First-principles data

Task: estimate the optB88-vdW result for a neutral vacancy on the Ru sublattice (V_Ru) in tetragonal Sc3Ru2Ir (space group P4/mmm) (24-atom simulation cell).
Answer: density of electronic states g(E) within roughly 0.4 eV on either side of the Fermi level 0.570 states/eV per atom

Task: estimate the SOGGA result for Ga incorporated on the Si sublattice (Ga_Si) in orthorhombic Ca5AuSi2 (space group Fmmm) (substituted fraction x = 1/8).
Answer: density of electronic states g(E) within roughly 0.4 eV on either side of the Fermi level 0.609 states/eV per atom

Q: What does r²SCAN give for a neutral vacancy on the Pt sublattice (V_Pt) (next to 8 Fe and 4 Ni) in tetragonal Fe3Pt2Ni3 (space group P4mm) (32-atom simulation cell)?
A: The density of electronic states g(E) within roughly 0.4 eV on either side of the Fermi level is 0.742 states/eV per atom, the spin polarization near the Fermi level is -60.26 %, the total spin magnetic moment of the cell is 48.03 μ_B and the highest spin magnetic moment among all atomic sites is 3.261 μ_B.

Task: estimate the LDA result for Heusler TiCo2Al (space group Fm-3m).
Answer: density of electronic states g(E) within roughly 0.4 eV on either side of the Fermi level 0.749 states/eV per atom, spin polarization near the Fermi level 15.42 % and highest spin magnetic moment among all atomic sites 0.361 μ_B
In experiments on it, the ordered moment is 0.35 μB (for Co).

Task: estimate the GGA-PBEsol result for Al substituting for Ge in Zr5GeSb3 (space group P63/mcm) (1 in 4).
Answer: density of electronic states g(E) within roughly 0.4 eV on either side of the Fermi level 0.464 states/eV per atom

Task: estimate the BEEF-vdW result for a neutral vacancy on the Sn sublattice (V_Sn) (site 1 of 4) in tetragonal MgLa2Sn9 (space group P4/mmm) (24-atom simulation cell) (remark: doubtful).
Answer: density of electronic states g(E) within roughly 0.4 eV on either side of the Fermi level 0.591 states/eV per atom

Task: estimate the GGA-PBEsol result for Co2Ge (space group Pnma).
Answer: density of electronic states g(E) within roughly 0.4 eV on either side of the Fermi level 1.112 states/eV per atom, spin polarization near the Fermi level -15.32 % and highest spin magnetic moment among all atomic sites 0.524 μ_B

Task: estimate the r2SCAN+SOC result for In substituting for Ga (4-fold site) in BaAu2Ga2 (space group P4/nmm) (1 in 16).
Answer: density of electronic states g(E) within roughly 0.4 eV on either side of the Fermi level 0.501 states/eV per atom